{"formula": "Al3Cu2Hf3Rh", "sg": "P31m, trigonal", "case": "Ag atom occupying a Rh lattice site, 1 in every 6 substituted", "xc": "PET-OMat-S (machine-learned potential)", "substitutional energy [eV]": 2.17}
{"formula": "Br4Cl2RuTl2", "sg": "C2/m, monoclinic", "case": "(110) slab, film 11.3 angstroms in thickness", "xc": "HSE06", "maximum local spin moment [Bohr magnetons]": 1.516}
{"formula": "kieserite-type H2MnO5Se", "case": "neutral Mn-on-Se antisite, vs. pure elements, 36 atoms/cell", "xc": "revTPSS", "remark": "not the ground state; doubtful: it includes the strain energy of another functional's geometry", "formation energy [eV]": -2.35}
{"formula": "La6As2S", "sg": "C2/m", "xc": "PBEsol", "formation energy per atom [eV atom⁻¹]": -1.12}
{"formula": "As3Ga5InSb3", "sg": "Cm, monoclinic", "xc": "HSE06", "formation energy per atom [eV atom⁻¹]": -0.32}
{"formula": "Y3Fe4Ga4", "sg": "I-43m", "case": "(001) surface, 3.6 Å film", "xc": "HSE12", "remark": "doubtful: it includes the strain energy of another functional's geometry", "surface energy σ [J/m²]": 1.24}
{"formula": "Co3Fe2Ni2", "sg": "R3m, rhombohedral", "xc": "r2SCAN+rVV10", "DOS within ~0.2 eV of EF [states/eV per atom]": 0.768, "degree of spin polarisation around EF [%]": -66.15, "maximum local spin moment [Bohr magnetons]": 2.891}
{"formula": "Zr4CSb2As", "sg": "P-3m1", "case": "(11-20) surface, 3.6 Å film", "xc": "r2SCAN", "E_vac − EF [eV]": 4.48}
{"formula": "TaS2 (tantalum disulfide)", "sg": "R-3m, rhombohedral", "case": "O atom occupying a S lattice site, 12.5% O doping", "xc": "HSE06+D3(BJ)", "DOS within ~0.4 eV of EF [states/eV per atom]": 0.326}
{"formula": "NbPt", "case": "slab model of the (100) surface, ~9 Å thick", "xc": "r2SCAN", "E_vac − EF [eV]": 4.74}
{"formula": "CaMgSe2", "sg": "Amm2", "xc": "PET-MAD-S 1.6 (machine-learned potential)", "K0 [GPa]": 45}
{"formula": "Cu3Na3P2S4Se4", "sg": "P1, triclinic", "xc": "r2SCAN", "crystal density [g cm⁻³]": 3.617, "average nearest-neighbor distance [Å]": 2.277, "cell length a [Å]": 6.293, "b-axis lattice constant [Å]": 6.399, "cell parameter along the c axis [Å]": 8.731, "S–neighbour distance averaged over the 2 closest atoms [Å]": 2.171}
{"formula": "Hg2STe", "sg": "P1, triclinic", "xc": "PBEsol", "orientationally averaged effective hole mass (harmonic average) [m_0]": 0.638, "ΔH_mix relative to HgTe (P3221) and HgS (P3221) [meV atom⁻¹]": 28.57}
{"formula": "AlIn2P3", "sg": "C222, orthorhombic", "xc": "r2SCAN", "cell length a [Å]": 5.755, "b-axis lattice constant [Å]": 17.26, "cell parameter along the c axis [Å]": 5.762}
{"formula": "Fr2Se", "sg": "Fm-3m, cubic", "case": "(110) slab, film 8.9 angstroms in thickness", "xc": "HSEsol", "ionization energy [eV]": 3.49}
{"formula": "F8Ni2Pt", "sg": "C2/m, monoclinic", "case": "(001) slab, film 12.5 angstroms in thickness", "xc": "GAM", "remark": "not the ground state; doubtful: it includes the strain energy of another functional's geometry", "surface energy σ [J/m²]": 0.08}
{"formula": "Sb4Te3", "sg": "R-3m, rhombohedral", "case": "Se atom occupying a Te lattice site (3-fold site), 16.7% Se doping", "xc": "PBEsol", "calculated HOMO-LUMO energy gap ΔEHL [eV]": 0.000}
{"formula": "CuIrTi4", "sg": "P4/mmm, tetragonal", "xc": "r2SCAN", "cell length a [Å]": 3.012, "cell parameter along the c axis [Å]": 10.14, "crystal density [g cm⁻³]": 8.070, "average nearest-neighbor distance [Å]": 2.685, "shortest nearest-neighbor distance [Å]": 2.675}
{"formula": "Y3C", "case": "(11-20) film, about 7 Å thick, with La for the outermost Y", "xc": "r2SCAN", "DOS within ~0.2 eV of EF [states/eV per atom]": 0.817}
{"formula": "BiInO3", "sg": "R3c", "case": "Ge substituting for Bi, 1 in 8", "xc": "r2SCAN", "total spin moment per cell [Bohr magnetons]": 1, "maximum local spin moment [Bohr magnetons]": 0.191}
{"formula": "KBiSe2", "sg": "R3m", "case": "(11-20) surface, 4.2 Å film", "xc": "PBEsol", "surface energy σ [J/m²]": 0.27}
{"formula": "BHf2N", "sg": "Cmcm, orthorhombic", "case": "(100) slab, film 8.3 angstroms in thickness", "xc": "r2SCAN", "average nearest-neighbor distance [Å]": 2.075, "vertical distance between the film's topmost and bottommost nuclei [Å]": 6.885, "shortest nearest-neighbor distance [Å]": 1.763}
{"formula": "KNb3O8 (potassium triniobate)", "sg": "P21/m, monoclinic", "case": "Ta atom occupying a Nb lattice site (4-fold site), 1 in every 12 substituted", "xc": "HSE06", "calculated width of the largest electronic gap close to EF [eV]": 4.058, "calculated HOMO-LUMO energy gap ΔEHL [eV]": 4.058, "measured": "KNb3O8 (Cmcm): optical gap = 3.7 eV (at an unstated temperature, on a powder)"}
{"formula": "Al7AsP2Sb4", "sg": "R3m, rhombohedral", "case": "Pb atom occupying an Al lattice site (site 3 of 7), 1 in every 28 substituted", "xc": "r2SCAN", "cell length a [Å]": 4.183, "cell parameter along the c axis [Å]": 72.34, "average distance from the impurity site to the 4 nearest atoms [Å]": 2.887, "change in average atomic volume [%]": 1.123}